Calculated properties

Li2HOI [Pnma] by PBEsol+D3(BJ) → calculated bandgap energy 4.35 eV
AuSbAsBr [R3m, No. 160], on the lattice of AuSbAsI by PBEsol → density of electronic states g(E) within roughly 0.2 eV on either side of the Fermi level 0.682 states/eV per atom, mean magnitude of the group velocity on the Fermi surface 4.680 10⁵ m/s
Co2ZrSi2 [I4/mmm, No. 139], -2.25% uniaxial strain along [110] by WC → density of electronic states g(E) within roughly 0.2 eV on either side of the Fermi level 0.469 states/eV per atom
Ba2AuGaCl8 [P4mm, No. 99] by PBE+D3(BJ) → mass density 4.204 g/cm3, mean nearest-neighbor separation 2.675 Å, length of lattice vector a 4.900 Å, lattice parameter c 13.57 Å, average distance from the Cl site to the atoms in its nearest-neighbour shell 3.098 Å
LaGa2 [P6/mmm, No. 191] by r2SCAN → volume 24.0 Å³ per atom; vs expt.: volume = 23.71 Å³/atom (diffraction)
ZnSc2TiO6 [R3, No. 146] by MACE-MPA-0 (machine-learned potential) → C44 47.97 GPa, Voigt-Reuss-Hill Poisson ratio ν_VRH 0.277, isotropic aggregate V_P 6.572 km/s, isotropic aggregate V_S 3.650 km/s, Debye temperature from elastic constants 537.4 K
SiGe [P-6m2], -1.6% biaxial strain in the (0001) plane by r2SCAN → softest optical mode frequency at q = 0 (negative if unstable) 76.92 cm⁻¹
InGa2N3 [P3m1, No. 156], +1% biaxial strain in the (0001) plane by PBEsol → calculated bandgap energy 0.34 eV